Compound & Space group & System & measured & Theory & Remark & Result \\
\hline
Mo4 S5 Se3 & Cm, monoclinic & neutral selenium-on-molybdenum antisite defect (Se$_\text{Mo}$) (site 1 of 4), supercell size: 24 atoms & - & LDA & - & calculated max. energy gap near E$_{F}$ 0.392 eV; calculated HOMO-LUMO gap 0.000 eV \\
Ga4 S3 Se1 & P3m1, trigonal & neutral gallium monovacancy (V$_\text{Ga}$) (site 1 of 4), supercell size: 32 atoms & - & PBE+D3(BJ) & - & calculated max. energy gap near E$_{F}$ 0.760 eV; calculated HOMO-LUMO gap 0.000 eV \\
Cd6 S1 Se5 & P3m1, trigonal & neutral cadmium monovacancy (V$_\text{Cd}$) (site 2 of 6), supercell size: 36 atoms & - & PBEsol & doubtful: the moment doesn't fit the electron count, so bands are partly filled on this k-mesh & calculated max. energy gap near E$_{F}$ 0.464 eV; calculated HOMO-LUMO gap 0.000 eV \\
TiPN3 & Amm2 & V substituting for Ti, 1 in 6 & - & mBJ & - & calculated max. energy gap near E$_{F}$ 1.482 eV; calculated HOMO-LUMO gap 1.482 eV \\
S1 Sb2 Se1 Te1 & R3m, rhombohedral & neutral sulfur interstitial (S$_\text{i}$), supercell size: 35 atoms & - & PBE+D3 & - & calculated max. energy gap near E$_{F}$ 0.294 eV; calculated HOMO-LUMO gap 0.294 eV \\
C4 Si3 Sn1 & P$\bar{4}$3m, cubic & gallium incorporated on the silicon sublattice (Ga$_\text{Si}$), substituted fraction x = 1/12 & - & PBE+D3(BJ) & - & calculated max. energy gap near E$_{F}$ 1.530 eV; calculated HOMO-LUMO gap 0.000 eV \\
Mg2 S1 Se3 Zn2 & P3m1, trigonal & - & - & HSE06 & - & calculated max. energy gap near E$_{F}$ 2.962 eV; calculated HOMO-LUMO gap 2.962 eV \\
Ge7Si3 & R3m & - & - & PBE & - & calculated max. energy gap near E$_{F}$ 0.359 eV; calculated HOMO-LUMO gap 0.359 eV \\
Sn4S7Se & R3m & neutral S-on-Sn antisite (next to 6 S), 24-atom cell & - & HSE06 & - & calculated max. energy gap near E$_{F}$ 1.655 eV; calculated HOMO-LUMO gap 1.655 eV \\
In4 S5 Se1 & C2, monoclinic & - & - & HSE06 & - & calculated max. energy gap near E$_{F}$ 1.226 eV; calculated HOMO-LUMO gap 1.226 eV \\
cubic calcium fluoride & - & - & band gap 12.1 eV & PBEsol & - & calculated max. energy gap near E$_{F}$ 7.242 eV; calculated HOMO-LUMO gap 7.242 eV \\
GeSi2O6 & C2 & - & - & HSE06 & - & calculated max. energy gap near E$_{F}$ 6.315 eV; calculated HOMO-LUMO gap 6.315 eV \\
bixbyite In2O3 & Ia-3 & neutral O vacancy, 40-atom cell & undoped In2O3 (Ia-3): band gap 2.7 eV & HSE06@PBE & - & calculated max. energy gap near E$_{F}$ 1.520 eV; calculated HOMO-LUMO gap 1.520 eV \\
silicon-I & - & gallium at a substitutional site (Ga$_\text{Si}$), substituted fraction x = 1/54 & undoped Si (diamond structure, Fd-3m): band gap 1.1 eV (0 K) & LDA & - & calculated max. energy gap near E$_{F}$ 0.462 eV; calculated HOMO-LUMO gap 0.000 eV \\
Ge1 O4 Ti1 & Pnc2, orthorhombic & - & - & HSE06 & - & calculated max. energy gap near E$_{F}$ 4.016 eV; calculated HOMO-LUMO gap 4.016 eV \\
rock-salt LiBr & Fm-3m & - & band gap 7.6 eV (NaCl structure) & HSE06 & - & calculated max. energy gap near E$_{F}$ 5.976 eV; calculated HOMO-LUMO gap 5.976 eV \\
Al3 P1 Sb2 & Imm2, orthorhombic & silicon incorporated on the aluminum sublattice (Si$_\text{Al}$) (next to 2 P and 2 Sb), 16.7% Si-doped & - & r2SCAN & - & calculated max. energy gap near E$_{F}$ 0.233 eV; calculated HOMO-LUMO gap 0.000 eV \\
NaLiAl2O4 & C2/m & neutral Na-on-Li antisite, 32-atom cell & - & HSE06@PBE & - & calculated max. energy gap near E$_{F}$ 7.460 eV; calculated HOMO-LUMO gap 7.460 eV \\
Ge1 Si3 & P$\bar{3}$m1, trigonal & - & - & PBE & - & calculated max. energy gap near E$_{F}$ 0.416 eV; calculated HOMO-LUMO gap 0.416 eV \\
S1 Se1 Te2 Zn4 & P3m1, trigonal & cadmium incorporated on the zinc sublattice (Cd$_\text{Zn}$) (next to 1 S and 3 Te), substituted fraction x = 1/16 & - & PBE0 & - & calculated max. energy gap near E$_{F}$ 1.888 eV; calculated HOMO-LUMO gap 1.888 eV \\
InGa2Al3N6 & Cm & - & - & LDA & - & calculated max. energy gap near E$_{F}$ 1.895 eV; calculated HOMO-LUMO gap 1.895 eV \\
S1 Se1 Sn1 & P3m1, trigonal & - & S1 Se1 Sn1 (alloy, P-3m1): band gap 1.59 eV (nanostructure, diffuse reflectance) & LDA & - & calculated max. energy gap near E$_{F}$ 0.428 eV; calculated HOMO-LUMO gap 0.428 eV \\
ZnS & P42/mnm & neutral H interstitial, 32-atom cell & undoped ZnS (sphalerite, F-43m): band gap 3.6 eV & HSE06@PBE & - & calculated max. energy gap near E$_{F}$ 1.567 eV; calculated HOMO-LUMO gap 1.311 eV; total spin moment m$_{s}$ of the cell 1 Bohr magnetons; maximum local spin moment 0.209 Bohr magnetons \\
Mg1 O6 Zn5 & P3m1, trigonal & gallium incorporated on the zinc sublattice (Ga$_\text{Zn}$) (site 2 of 5), substituted fraction x = 1/15 & - & LDA & - & calculated max. energy gap near E$_{F}$ 0.908 eV; calculated HOMO-LUMO gap 0.000 eV \\